DFT results

At the DSH level, HfZrS3Se in Pm (-1% uniaxial strain along [001]) shows a calculated E_g of 1.7 eV.

At the GGA-PBEsol level, Al4SiGe3O14 in R-3m shows a single-crystal elastic constant C13 of 196.4 GPa, a single-crystal elastic constant C33 of 430.3 GPa, a single-crystal elastic constant C44 of 133.5 GPa, a polycrystalline Poisson's ratio ν (Hill average) of 0.371, a longitudinal sound speed in the polycrystalline material of 8.144 km s⁻¹ and a S-wave velocity of the polycrystalline material of 3.689 km s⁻¹.

At the PBEsol+SOC level, AuIn2 in Fm-3m shows an atomic volume of 23 Å³/atom. Experimentally, AuIn2 (Fm-3m) has a volume of 22.91 Å³/atom (diffraction).

At the SevenNet-l3i5 (machine-learned potential) level, the Nb-Pt-Cu compound NbPtCu2 in P4/mmm (remark: doubtful: it relaxed to a cell whose proportions differ from the given one's by over 8%) shows a bulk modulus B of 143 GPa.

At the HSE level, V3Zn in P4/mmm shows a calculated E_g of 0.0 eV.

According to PET-OMat-S (machine-learned potential), the Fe-Ni-Pt compound FeNiPt8 in P2/m has a formation energy per atom of -0.1 eV atom⁻¹.

At the r²SCAN+rVV10 level, W4Se5STe2 in Cm (remark: doubtful) shows a harmonic mean of the directional hole effective masses of 0.631 m_0.

According to optB86b-vdW, the Mg-Sc-Ru compound MgScRu in P-62m has a formation energy per atom of -0.2 eV atom⁻¹.

According to HSE, AuSn in Cmcm (remark: doubtful: it includes the strain energy of another functional's geometry) has an E − E(P63/mmc) of 54.50 meV atom⁻¹.

At the LAK level, yttrium indium aluminum nitride (YIn2AlN4) in Pm shows a calculated E_g of 1.5 eV.

At the GGA-PBEsol level, barium magnesium oxide (Ba3MgO4) in Cmmm shows a harmonic mean of the directional hole effective masses of 0.824 m_0.

According to r²SCAN, AgInAt4 in I-4 (remark: without LO-TO splitting) has a maximum zone-center phonon frequency (no LO-TO splitting) of 152 1/cm.

At the HSE level, LiBeSb in P63mc shows a calculated E_g of 1.3 eV.

According to DFT-LDA, Pb2SO in Pmc21 (remark: doubtful: it includes the strain energy of another functional's geometry) has an alloy formation enthalpy from the Pbcm parent compounds PbO and PbS of 164.8 meV atom⁻¹.

According to optB86b-vdW, KAcSnPbSe4 in I-4m2 has a formation energy per atom of -1.2 eV atom⁻¹.

At the PET-OMAD-S (machine-learned potential) level, ordered In0.25Al0.75As in Pm shows an atomic volume of 24 Å³/atom.